Simulation summary

[DFT-HSE06] CoRhBaP2 (I-4m2, no. 119): lowest optical phonon frequency at Γ (imaginary shown as negative) = 92.57 cm^-1
[DFT-HSE06] RhCdTlBr6 (P312, no. 149): formation energy = -0.88 eV/atom
[MACE-MPA-0 (machine-learned potential)] Ag2HgSnS4 (I-42m), -0.5% uniaxial strain along [001]: strain energy per atom = 0.039 meV per atom, σ_uniaxial (tensile > 0) = -0.092 GPa
[LDA+SOC] Fr2GeCl4 (I4/mmm, no. 139) (remark: doubtful: it includes the strain energy of another functional's geometry): formation energy = -1.64 eV/atom
[CAM-B3LYP] CsK2BiF6 (R3), at 6 GPa: volume per atom = 18.1 Å^3/atom
[DFT (LDA)] Ni4Nb4SiGe3 (I4mm, no. 107), +1.5% uniaxial strain along [110]: near-Fermi-level density of states (DOS, window half-width ≈ 0.4 eV) = 0.728 states/eV per atom
[r2SCAN+rVV10] Ga3Co4Mn (R-3m, no. 166), -1.2% biaxial strain in the (0001) plane: volume per atom = 11.3 Å^3/atom
[DFT-PBEsol] Nb2CrCu (Fm-3m) (remark: without LO-TO splitting): top zone-centre optical mode = 243 cm^-1
[DFT-HSE06] B19 TiNi (Pmma): lowest optical phonon frequency at Γ (imaginary shown as negative) = 98.50 cm^-1
[DFT-HSE06] Zn2Ge2P3Sb (C2): CBM effective mass = 0.15 m_e
[DFT (LDA)] Sn2Ag3CuY4 (Cm, no. 8) (remark: doubtful: it includes the strain energy of another functional's geometry): formation energy referenced to the Cmmm phases of Y2Cu2Sn and Y2Ag2Sn = 7.814 meV per atom
[r2SCAN+rVV10] B1 lead sulfide: volume per atom = 26.2 Å^3/atom; vs lab value: volume = 25.86 Å³/atom (120 K, diffraction)
[DFT-HSE06] GePbCSn (P-4m2, no. 115): near-Fermi-level density of states (DOS, window half-width ≈ 0.2 eV) = 0.108 states/eV per atom
[PET-OMat-S+D3(BJ) (machine-learned potential)] RbK5P2 (P3m1): G_Hill = 7.47 GPa, E_Hill = 19.23 GPa, single-crystal elastic constant C11 = 26.61 GPa, single-crystal elastic constant C12 = 13.69 GPa, single-crystal elastic constant C13 = 5.03 GPa, single-crystal elastic constant C33 = 34.62 GPa
[r2SCAN+D3(BJ)] SiN2 (Pa-3, no. 205), -2% uniaxial strain along [111] (remark: without LO-TO splitting): top zone-centre optical mode = 1066 cm^-1
[r2SCAN0] Al2CuAgO4 (P-6m2, no. 187), +1% biaxial strain in the (0001) plane: calculated min. direct gap = 4.395 eV
[DFT-r2SCAN] Zn4RhSc (F-43m, no. 216), -1.2% uniaxial strain along [001]: volume per atom = 14.2 Å^3/atom
[DFT-HSE06] SnAgCa2 (P4/mmm, no. 123) (remark: doubtful): average Fermi velocity = 7.333 10⁵ m/s
[DFT-PBEsol] Rb2N3I (P4/mbm, no. 127): static εr = 6.6
[SevenNet-l3i5 (machine-learned potential)] Sn7C (Pmm2), -0.75% uniaxial strain along [001] (remark: without LO-TO splitting): top zone-centre optical mode = 415 cm^-1
[DFT-HSE06] MnCo2Sn (Fm-3m), +1.12% shear strain between [110] and [001]: net spin moment = 1.86 Bohr magnetons per atom; vs lab value: unstrained MnCo2Sn (Fm-3m): saturation moment per atom = 1.24 μB (low temperature compared to Tc, SQUID magnetometry)
[HISS] AlPd2Mg6 (P-3m1, no. 164): volume per atom = 18.2 Å^3/atom
[DFT-HSE06] Co4Fe3Ge (P4/mmm, no. 123), at 8 GPa: near-Fermi-level density of states (DOS, window half-width ≈ 0.2 eV) = 0.128 states/eV per atom, spin polarization ratio near the Fermi energy = 98.62 %, maximum local spin moment = 3.318 μB
[vdW-DF-C09] HgNaCsSe2 (I-4m2, no. 119): compression modulus = 23 GPa